First-principles data

Compound	Space group	System	Functional	Remark	Result	experiment
ordered Hf$_{0.5}$Ti$_{0.5}$O$_{2}$	#166	-	PBEsol	-	density 8.159 g/cm³; mean distance to the nearest neighbour 2.069 Å; lattice constant a 3.497 Å; lattice constant c 33.48 Å; mean distance from the Ti site to its 8 nearest neighbours 2.089 Å	Hf0.5Ti0.5O2 (Pbcn): density = 7.21 g/cm³
Mg3Ti2O7	Cmc21	-	PBEsol	-	volume 10 Å³ per atom	-
CaCuSnO$_{4}$	#107	at a pressure of 6 GPa	PBEsol	-	density of states within about 0.2 eV of the Fermi level 0.102 states/eV per atom	-
Cs2LiInCl6	R-3m	-	PBEsol	-	formation energy -1.7 eV per atom	-
silver (Ag)	-	-	r2SCAN	-	bulk modulus 104 GPa	bulk modulus = 101 GPa
B1 hafnium nitride	-	-	revPBE	-	density of states within about 0.2 eV of the Fermi level 0.317 states/eV per atom; mean Fermi velocity 10.52 10⁵ m/s; shear modulus (Hill average) 149.8 GPa; Young's modulus (Hill average) 377.1 GPa; elastic constant C11 560.3 GPa; elastic constant C12 110.9 GPa	shear modulus = 202 GPa (cubic), Young's modulus = 530 GPa (fcc), C11 = 679 GPa (295 K, neutron scattering), C12 = 119 GPa (295 K, neutron scattering)
MgCdZn2O4	Pm	+3% biaxial strain in the (100) plane	PBE	-	longest distance from Zn to its first shell of neighbours 2.035 Å; strain normal to the (100) plane -4.880 %	-
CdIn$_{2}$Se$_{2}$Te$_{2}$	#5	ε_[100] = +3%, uniaxial	PBEsol+D3(BJ)	-	mean electron effective mass 0.08 electron masses	-
PbBi2Te4	I-4m2	-	LDA	-	volume 35 Å³ per atom	-
ordered Ti$_{0.5}$Hf$_{0.5}$	#166	-	PBE	doubtful: it includes the strain energy of another functional's geometry	energy relative to the Pmm2 structure 104.9 meV/atom	-
lead zirconate (PbZrO$_{3}$)	#87	-	SevenNet-l3i5 (machine-learned potential)	-	volume 18 Å³ per atom	PbZrO3 (Pbam): volume = 14.25 Å³/atom (300 K, diffraction)
4H-SiC	P63mc	started as P63mc	PBEsol+D3(BJ)	-	elastic Debye temperature 1146 K	Debye temperature = 1297 K (4H)